Simulation summary

compound & space group & system & expt. & functional & remark & volume [Å³/atom] \\
\hline
Li2ThBi2 & P-3m1, trigonal & - & - & SevenNet-0 (machine-learned potential) & - & 28.9 \\
ordered Cd0.25Hg0.75S & I-42m, tetragonal & - & - & PET-MAD-S 1.6+D3(BJ) (machine-learned potential) & - & 25.5 \\
zinc-blende ZnS & F-43m & - & volume 20.51 Å³/atom (diffraction) & PBEsol & - & 19.2 \\
C4H12Br4FeAs & F-43m, cubic & - & - & PET-OMat-S+D3(BJ) (machine-learned potential) & - & 14.7 \\
Be8CoIrAl2 & P-4m2, tetragonal & uniaxial [100] strain of -1% & - & PET-OMAD-S (machine-learned potential) & - & 9.0 \\
C6H8N2 & P2_1/c, monoclinic & under 6 GPa & C6H8N2 (P21/c) at ambient pressure: volume 9.21 Å³/atom (296 K, diffraction) & PET-MAD-S 1.6+D3(BJ) (machine-learned potential) & - & 6.8 \\
Li2HAsS4 & P1, triclinic & - & - & HSE06 & - & 20.1 \\
Zr4SiN5 & R-3m, rhombohedral & - & - & WC & - & 11.2 \\
1T-PdSe2 & P-3m1 & +2% uniaxial strain along [1-100] & unstrained PdSe2 (Pbca): volume 21.20 Å³/atom (diffraction) & WC & - & 19.9 \\
Nb4VRh5 & P4/mmm, tetragonal & ε_biax = +0.75% in the (001) plane & - & PET-OMat-S (machine-learned potential) & - & 15.7 \\
SnBeS2 & R-3m, rhombohedral & under 1.5 GPa & - & PBEsol & - & 16.9 \\
ordered Cd0.5Zn0.5O & P3m1, trigonal & uniaxial [1-100] strain of +0.5% & - & PBEsol+D3 & - & 13.8 \\
AgAu8In3 & R3m, rhombohedral & - & - & PBEsol & - & 19.4 \\
Cs2UO2Cl4 & C2/m, monoclinic & ε_biax = +1.5% in the (010) plane & unstrained Cs2UO2Cl4 (C2/m): volume 28.58 Å³/atom (100 K, diffraction) & PET-OMat-S+D3(BJ) (machine-learned potential) & - & 29.8 \\
Cs2HfI3Cl3 & Fmm2, orthorhombic & - & - & PBEsol & doubtful: two programs disagree under PBEsol & 38.0 \\
Co2BO3F & R-3c, rhombohedral & - & - & PET-OMat-S (machine-learned potential) & not the ground state & 16.7 \\
BeSe2 & Pnnm, orthorhombic & under 2 GPa & - & PBEsol+D3 & - & 16.5 \\
niccolite (NiAs) & - & - & volume 14.07 Å³/atom (diffraction) & PET-OMat-S (machine-learned potential) & - & 14.4 \\
Sc4Hf2TlIn & P4/mmm, tetragonal & ε_biax = -0.75% in the (001) plane & - & r2SCAN & - & 22.8 \\
Cs2PdHg2Cl8 & C2/m, monoclinic & - & - & r2SCAN & - & 30.5 \\
Ag3HfF7 & Cm, monoclinic & uniaxial [100] strain of -1.2% & - & r2SCAN & - & 14.3 \\
WZnGa2 & I-4m2, tetragonal & - & - & PBEsol & - & 14.5 \\
C12H12S4 & P2_1/c, monoclinic & - & volume 10.66 Å³/atom (296 K, diffraction) & LDA & - & 9.2 \\
C2H6Cl2SO & P21 & at 2 GPa & - & PET-MAD-S 1.6+D3(BJ) (machine-learned potential) & - & 11.2 \\
RhGe4 & P3121 & - & - & PET-OMat-S (machine-learned potential) & - & 18.0 \\
Bi-IV & - & - & Bi (R-3m): volume 35.39 Å³/atom (diffraction) & HSE06 & - & 31.6 \\
Hf4Pd5In & P4/mmm, tetragonal & - & - & SevenNet-l3i5 (machine-learned potential) & - & 18.6 \\
Co2Cu3Ni3 & Pm & - & - & r2SCAN & - & 10.9 \\
CdZrN2 & P3m1 & - & - & r2SCAN & - & 13.9 \\
ZnIrBr6 & P3, trigonal & - & - & r2SCAN & - & 27.0 \\
InGeSb & R3m, rhombohedral & - & - & r2SCAN & - & 28.2 \\
Cd2Zn3Se3Te2 & R3m, rhombohedral & under 1 GPa & - & Stillinger-Weber (force field) & - & 26.4 \\